DFT results

Q: What does r²SCAN give for Cd1 O3 V1 in Cmcm (relaxed from Cmcm)?
A: The lattice constant a is 5.534 Å, the b-axis lattice constant is 11.09 Å, the c-axis length is 5.312 Å, the crystallographic density Dx is 4.308 g/cm3, the average nearest-neighbor distance is 1.867 Å and the minimum distance from Cd to any other atom is 2.128 Å.

Task: estimate the GGA-PBE result for B2 YZn.
Answer: lattice constant a 3.578 Å, crystallographic density Dx 5.593 g/cm3, average nearest-neighbor distance 3.099 Å, minimum first-shell distance around Zn 3.099 Å and longest Zn bond length in the first coordination shell 3.099 Å
When YZn (Pm-3m) is measured, a = 3.577 Å.

Q: What does GGA-PBEsol give for Pb2 Se1 Te1 in Pmc21 (+1.5% isotropic strain within the (100) plane)?
A: The lattice constant a is 4.394 Å, the b-axis lattice constant is 4.506 Å, the c-axis length is 12.89 Å, the crystallographic density Dx is 8.080 g/cm3, the average nearest-neighbor distance is 3.007 Å and the minimum first-shell distance around Te is 3.124 Å.

Task: estimate the GGA-PBE result for LaFePtGe2 in I-4m2 (-3% biaxial strain in the (001) plane).
Answer: lattice constant a 4.192 Å, c-axis length 10.63 Å, crystallographic density Dx 9.517 g/cm3, average nearest-neighbor distance 2.636 Å, minimum first-shell distance around Ge 2.483 Å and longest Ge bond length in the first coordination shell 2.650 Å

Q: What does GGA-PBEsol give for Hf1 Ta3 in Cmmm (under uniaxial strain of +3% in the [001] direction)?
A: The lattice constant a is 3.250 Å, the b-axis lattice constant is 4.711 Å, the c-axis length is 9.749 Å, the crystallographic density Dx is 16.05 g/cm3, the average nearest-neighbor distance is 2.844 Å and the minimum first-shell distance around Ta is 2.838 Å.

Q: What does GGA-PBE give for WMo2CrN4 in P3m1 (remark: doubtful)?
A: The lattice constant a is 2.841 Å, the c-axis length is 11.10 Å, the crystallographic density Dx is 10.36 g/cm3, the average nearest-neighbor distance is 2.124 Å, the minimum first-shell distance around Mo is 2.150 Å and the longest Mo bond length in the first coordination shell is 2.243 Å.

Task: estimate the GGA-PBE result for Au2 Ni1 Pd2 Pt3 in Fmm2 (+1.5% isotropic strain within the (010) plane).
Answer: lattice constant a 5.618 Å, b-axis lattice constant 9.264 Å, c-axis length 9.782 Å, crystallographic density Dx 16.32 g/cm3, average nearest-neighbor distance 2.765 Å and minimum first-shell distance around Ni 2.720 Å

Q: What does GGA-PBE give for Au6 K1 Rb1 S4 in Cm (under uniaxial strain of -1.5% in the [001] direction)?
A: The lattice constant a is 20.53 Å, the b-axis lattice constant is 4.453 Å, the c-axis length is 8.383 Å, the crystallographic density Dx is 6.842 g/cm3, the average nearest-neighbor distance is 2.497 Å and the minimum first-shell distance around K is 3.278 Å.

Task: estimate the GGA-PBEsol result for Co3 Ru1 in R-3m.
Answer: lattice constant a 2.535 Å, c-axis length 24.23 Å, crystallographic density Dx 10.27 g/cm3, average nearest-neighbor distance 2.460 Å, minimum first-shell distance around Co 2.435 Å and longest Co bond length in the first coordination shell 2.553 Å

Q: What does GGA-PBEsol give for Al2 Ga1 in I4/mmm (under 4 GPa)?
A: The lattice constant a is 2.867 Å, the c-axis length is 11.44 Å, the crystallographic density Dx is 4.368 g/cm3, the average nearest-neighbor distance is 2.781 Å and the mean Ga-site bond distance (CN = 12) is 2.812 Å.

Task: estimate the DFT-LDA result for Hf1 O6 Pb2 Zr1 in P4/mmm.
Answer: lattice constant a 4.095 Å, c-axis length 8.193 Å, crystallographic density Dx 9.426 g/cm3, average nearest-neighbor distance 2.212 Å and minimum first-shell distance around Zr 2.048 Å

Q: What does r²SCAN give for Mo1 V3 W4 Zr2 in Cmm2 (under uniaxial strain of +1% in the [010] direction)?
A: The lattice constant a is 3.139 Å, the b-axis lattice constant is 4.646 Å, the c-axis length is 22.12 Å, the crystallographic density Dx is 12.01 g/cm3, the average nearest-neighbor distance is 2.616 Å and the minimum first-shell distance around V is 2.536 Å.

Task: estimate the GGA-PBEsol result for Ga1 In2 P3 in P3m1 (under uniaxial strain of -0.75% in the [0001] direction).
Answer: lattice constant a 4.060 Å, c-axis length 9.887 Å, crystallographic density Dx 4.616 g/cm3, average nearest-neighbor distance 2.443 Å, minimum first-shell distance around P 2.344 Å and longest P bond length in the first coordination shell 2.538 Å

Q: What does r²SCAN give for Cu1 Ni3 Zn4 in I4/mmm (+1.6% isotropic strain within the (001) plane)?
A: The lattice constant a is 5.393 Å, the c-axis length is 6.539 Å, the crystallographic density Dx is 8.751 g/cm3, the average nearest-neighbor distance is 2.512 Å, the minimum first-shell distance around Cu is 2.512 Å and the longest Cu bond length in the first coordination shell is 2.697 Å.

Q: What does DFT-LDA give for Co4 Ga1 In1 in P-6m2?
A: The lattice constant a is 4.122 Å, the c-axis length is 4.883 Å, the crystallographic density Dx is 9.714 g/cm3 and the average nearest-neighbor distance is 2.360 Å.

Q: What does GGA-PBEsol give for Fe1 Ni1 O2 in C2/m (under uniaxial strain of -0.75% in the [010] direction)?
A: The lattice constant a is 5.358 Å, the b-axis lattice constant is 2.820 Å, the c-axis length is 5.002 Å, the crystallographic density Dx is 6.721 g/cm3, the average nearest-neighbor distance is 2.065 Å and the minimum first-shell distance around Ni is 2.083 Å.